GGA-PBEsol gives In2O3 (space group No. 36) a calculated E_g (direct) of 1.185 eV. Measurements on In2O3 (bixbyite, Ia-3) find a band gap of 2.9 eV (direct).
WC predicts that Zr4RuAlC2 (space group No. 187) (pressurized to 12 GPa) has a calculated electronic band gap of 0.00 eV.
GGA-PBEsol gives TiRuFe2 (space group P4/mmm) (on the lattice of VRuFe2) a mean NN distance of 2.528 Å and an average of the 12 shortest interatomic distances from the Ti site of 2.547 Å.
DFT-LDA gives Ni2AgCu2In (space group P-6m2) a N(E) within ~0.2 eV of E_F of 0.516 states/eV per atom.
HSE gives ilmenite AgSbO3 a calculated E_g (direct) of 1.787 eV. Measurements on AgSbO3 (Fd-3m) find a band gap of 2.3 eV (powder, spectroscopic ellipsometry).
GGA-PBEsol predicts that Sr4Bi2O (space group I4mm) has a mean atomic volume of 30.8 A^3/atom.
DFT-LDA predicts that NaCl-type CsF has a direction-averaged hole mass m_h (harmonic mean) of 1.567 mₑ.
HSE gives LaYO3 (space group No. 74) a calculated E_g (direct) of 5.272 eV and a direction-averaged hole mass m_h (harmonic mean) of 1.126 mₑ.
r²SCAN+rVV10 predicts that GaNBr (space group No. 12) has a mean atomic volume of 29.1 A^3/atom.
r²SCAN gives Ti5Rh3 (space group No. 123) a mean atomic volume of 15.2 A^3/atom.
r²SCAN gives ErZrCo2 (space group No. 225) (+1.5% biaxial strain parallel to (110)) a N(E) within ~0.2 eV of E_F of 0.428 states/eV per atom, a Fermi-surface average of v_F of 5.230 10⁵ m/s, a spin polarization near E_F of 34.87 % and a largest single-site spin moment (m_max) of 2.682 μB.
HSE gives Ti4SnSiN2 (space group P-6m2) a formation energy per atom of -1.19 eV atom⁻¹.
HISS predicts that TaFe4Cd (space group No. 216) has a mean atomic volume of 14.7 A^3/atom.
r²SCAN predicts that FeCoAl (space group No. 194) has a N(E) within ~0.2 eV of E_F of 0.662 states/eV per atom, a spin polarization near E_F of -44.94 % and a largest single-site spin moment (m_max) of 2.772 μB.
HISS gives Hf2ZrVN4 (space group Pmmm) (at 9 GPa) a calculated electronic band gap of 0.00 eV.
TPSS gives Co5Cu (space group No. 10) a N(E) within ~0.2 eV of E_F of 0.977 states/eV per atom, a spin polarization near E_F of -68.98 % and a largest single-site spin moment (m_max) of 1.645 μB.